DFT results

DFT-PBEsol run on Föppl-structure LiO, -3% biaxial strain in the (11-20) plane (remark: without LO-TO splitting) finished: highest optical phonon frequency at Γ = 848 cm^-1 [experimental value: unstrained LiO (P63/mmc): highest zone-centre phonon 790 cm⁻¹ (powder, Raman)]
DFT-PBEsol run on Pt4TeS3 in I-42m finished: Voigt–Reuss–Hill shear modulus = 25.09 GPa, Hill Young's modulus E_H = 70.66 GPa, Γ-point frequency of the computational cell's topmost phonon branch = 415.3 cm^-1, VRH Poisson's ratio = 0.408
AM05 run on TiNiGe half-Heusler, at 12 GPa finished: calculated smallest valence-to-conduction band gap at the same k-point = 1.491 eV
GW (G0W0@LDA) run on lithium hydride (LiH) in Fm-3m finished: calculated band gap E_g = 4.62 eV